Ga2CdHg3Mg2Cu2Te10 (space group C2, monoclinic) | r2SCAN+rVV10 | volume: 31.1 Å³/atom
AlZn4Sc2Li (space group P4/mmm, tetragonal) | DFT-PBEsol | volume: 15.8 Å³/atom
Ti2HgCu6Se8 (space group P-4m2, tetragonal) | DFT-HSE06 | volume: 22.7 Å³/atom
Sc3GaZr3O12 (space group R3) | DFT-r2SCAN | volume: 11.3 Å³/atom
Ca3SiO4Br2 (space group P-1, triclinic) | r2SCAN+rVV10 | volume: 17.8 Å³/atom
BiDy2PrCs4SeS7 (space group Cm, monoclinic) | DFT-r2SCAN | volume: 30.6 Å³/atom
GaTeBr (space group Pmn2_1, orthorhombic) | HSE06+D3 | volume: 30.8 Å³/atom
zircon-type ScPO4 (space group I41/amd) | r2SCAN+rVV10 | volume: 10.4 Å³/atom; vs experiment: volume 10.50 Å³/atom (diffraction)
Cu3BS4 (space group P-43m) | DFT-r2SCAN | volume: 15.7 Å³/atom
Ti2V3O10 (space group Pmn21) | HSEsol | volume: 9.8 Å³/atom
ZrScP2 (space group P4/mmm, tetragonal) | DFT-r2SCAN | volume: 18.6 Å³/atom
nickel chlorate (Ni(ClO3)2) (space group Pa-3, cubic) | r2SCAN+U | volume: 13.7 Å³/atom
Nb3BaO6 (space group P-62m, hexagonal) | DFT-PBEsol | volume: 14.7 Å³/atom; vs experiment: Nb3BaO6 (R3m): volume 13.19 Å³/atom (diffraction)
Sr2Te5Cl2 (space group P-4m2, tetragonal) | rev-vdW-DF2 | volume: 32.4 Å³/atom
selenium disulfide (SeS2) (space group P-3m1, trigonal) | HSE06+D3 | volume: 19.8 Å³/atom
Hf3Zn3LuF21 (space group P42_12, tetragonal) | PBE0 | volume: 16.7 Å³/atom